First-principles data

Sr2AgInO4 (space group P4/mmm) was studied in MS2 (remark: doubtful: it includes the strain energy of another functional's geometry), where its formation energy equals -1.91 eV/atom.
VTaZrSc (space group Pmm2) (under biaxial strain of +2.25% in the (001) plane, other dimensions fixed) was studied in r²SCAN, where its average DOS within approximately ±0.2 eV of the Fermi level equals 1.033 states/eV per atom and its avg. Fermi velocity v_F equals 3.094 10⁵ m/s.
CuAsF₄ (space group Cmmm) was studied in PBEsol (remark: doubtful), where its average DOS within approximately ±0.2 eV of the Fermi level equals 0.416 states/eV per atom.
AlGa₆P₇ (space group R3m) (uniaxial [11-20] strain of +3%) was studied in PBE, where its length of lattice vector a equals 3.897 Å, its cell length c equals 66.42 Å, its calculated density equals 3.706 g cm⁻³, its mean nearest-neighbour (NN) spacing equals 2.384 Å, its smallest first-neighbour distance of aluminum equals 2.381 Å and its longest Al bond length in the first coordination shell equals 2.405 Å.
Within PBEsol, MoCsF₃ (space group Pm-3m) is found to have an average DOS within approximately ±0.2 eV of the Fermi level of 0.294 states/eV per atom and a spin polarization near the Fermi level of 0.54 %.
Co₉NbTaTi (space group P4mm) (under biaxial strain of +1.6% in the (100) plane, other dimensions fixed) was studied in PBE (remark: doubtful), where its strain energy per atom equals 8.961 meV atom⁻¹.
MoGeSi (space group I4mm) was studied in RPBE, where its calculated VBM–CBM gap equals 0.00 eV.
HfCr5CN5 (space group P3m1) was studied in PBE (remark: doubtful), where its average DOS within approximately ±0.4 eV of the Fermi level equals 0.613 states/eV per atom.
NbTeF₂ (space group P4/mmm) (biaxially strained by +3.6% in the (001) plane) was studied in PBEsol, where its volume equals 23.5 Å³/atom.
Within MACE-MPA-0 (machine-learned potential), NbRbF₃ (space group Pm-3m) is found to have a G_H of 14.81 GPa, an E_Hill of 41.47 GPa, a C11 of 120.3 GPa, a C12 of 44.12 GPa, a C44 of 6.89 GPa and a Hill-averaged Poisson ratio of 0.401.
Within PBEsol, a two-dimensional crystal of NbO₂ is found to have an average DOS within approximately ±0.2 eV of the Fermi level of 0.749 states/eV per atom.
TiBaO₃ (space group Amm2) was studied in LDA (remark: doubtful), where its hole effective mass (harmonic mean over directions) equals 1.153 m₀.
Within PBEsol, TaFeLaNaO₆ (space group F-43m) (remark: doubtful) is found to have a spin polarization near the Fermi level of 4.67 %.
In₄P₃As (space group R3m) (biaxially strained by -1% in the (0001) plane) was studied in GFN1-xTB (tight binding), where its strain energy per atom equals 1.900 meV atom⁻¹ and its ⟨σ_∥⟩ (tension positive) equals -1.126 GPa.
Within LDA, MoZrHf₂O₈ (space group Amm2) is found to have a calculated VBM–CBM gap of 0.24 eV.
Cr₂ZnO₄ (space group I4₁/amd) was studied in MACE-MPA-0 (machine-learned potential) (remark: doubtful), where its volume equals 10.8 Å³/atom. Measurements on Cr2ZnO4 (Fd-3m) find a volume of 10.32 Å³/atom (298 K, diffraction).